monoclinic Al1 As2 Ga2 In1 Sb2 [No. 8] by PBEsol => heat of formation -0.2 eV per atom
tetragonal Ag2 Co1 Cu1 N2 Sr4 [No. 139] by r2SCAN => heat of formation -0.4 eV per atom
orthorhombic Li1 Na1 O4 Pd3 [No. 44] by HSE06 => heat of formation -1.0 eV per atom
hexagonal Rh3 V1 [No. 194] by optB88-vdW => heat of formation -0.4 eV per atom
hexagonal Ir1 Li1 [No. 187] by PBEsol => heat of formation -0.2 eV per atom
tetragonal Al6 Cu1 La2 Zn1 [No. 99] by PET-OMat-S (machine-learned potential) => heat of formation -0.5 eV per atom
orthorhombic Cd1 Hg2 Te4 Zn1 [No. 25] by r2SCAN => heat of formation -0.4 eV per atom
rhombohedral Cu5 Rh1 [No. 155] by PET-OMAD-S (machine-learned potential) => heat of formation 0.0 eV per atom
Ta2V3Mn [R-3m] by r2SCAN => heat of formation -0.2 eV per atom
hexagonal C2 Zr1 [No. 191] by rSCAN => heat of formation 0.7 eV per atom
Sr2CaMgO4 [I-4m2] by PBEsol => heat of formation -2.7 eV per atom
cubic Laves phase NdPt₂ by r2SCAN => heat of formation -1.1 eV per atom [measured: formation enthalpy -293.8 kJ/mol (powder, direct synthesis calorimetry)]
CaV2O6 [C2/m] by LDA (remark: doubtful: it includes the strain energy of another functional's geometry) => heat of formation -2.9 eV per atom [measured: formation enthalpy -2330 kJ/mol (298 K)]
V6N2O [P-31m] by BLYP (remark: doubtful: it includes the strain energy of another functional's geometry) => heat of formation -1.0 eV per atom
tetragonal Ag1 Cu1 Mg1 [No. 129] by r2SCAN => heat of formation -0.1 eV per atom
FeIrSi2 [P4/mmm] by BLYP (remark: doubtful: it includes the strain energy of another functional's geometry) => heat of formation 0.0 eV per atom
tetragonal Al2 P4 Si1 Zn1 [No. 121] by PBEsol => heat of formation -0.4 eV per atom
Hf3WSe5Te3 [P3m1] by r2SCAN+rVV10 => heat of formation -1.0 eV per atom
rhombohedral scandium bromide [No. 148] by r2SCAN (remark: doubtful: it includes the strain energy of another functional's geometry) => heat of formation -2.1 eV per atom [measured: formation enthalpy -743.1 kJ/mol (298 K)]
orthorhombic Cd1 Hg1 S1 Se1 [No. 25] by PBEsol => heat of formation -0.4 eV per atom
orthorhombic Cd1 Hg3 S2 Te2 [No. 38] by LAK (remark: doubtful: it includes the strain energy of another functional's geometry) => heat of formation -0.2 eV per atom
monoclinic Ga1 N6 Sc2 Zr3 [No. 12] by r2SCAN => heat of formation -1.7 eV per atom
GdAuSTe [R-3m] by MS-B86bl (remark: doubtful: it includes the strain energy of another functional's geometry) => heat of formation -1.1 eV per atom
hexagonal Ca1 Sb1 [No. 194] by LDA (remark: doubtful: it includes the strain energy of another functional's geometry) => heat of formation -1.0 eV per atom
cubic Ag4 Sc3 Y1 [No. 229] by LDA (remark: doubtful: it includes the strain energy of another functional's geometry) => heat of formation -0.3 eV per atom
Pd3Al2 [I4/mmm] by PBEsol => heat of formation -0.9 eV per atom
trigonal Ga2 Sn1 Zn2 [No. 164] by PBEsol => heat of formation 0.1 eV per atom
tetragonal Au1 Ca1 Zn3 [No. 107] by PET-OMAD-S (machine-learned potential) => heat of formation -0.4 eV per atom
monoclinic As2 Ga3 In1 Sb2 [No. 6] by LDA => heat of formation -0.2 eV per atom
tetragonal Ag3 Ba1 Lu2 [No. 123] by LDA (remark: doubtful: it includes the strain energy of another functional's geometry) => heat of formation -0.3 eV per atom
Y2ScAlO6 [C2/m] by SevenNet-0 (machine-learned potential) => heat of formation -3.4 eV per atom
orthorhombic Al2 C1 V6 [No. 71] by vdW-DF3-opt1 => heat of formation -0.3 eV per atom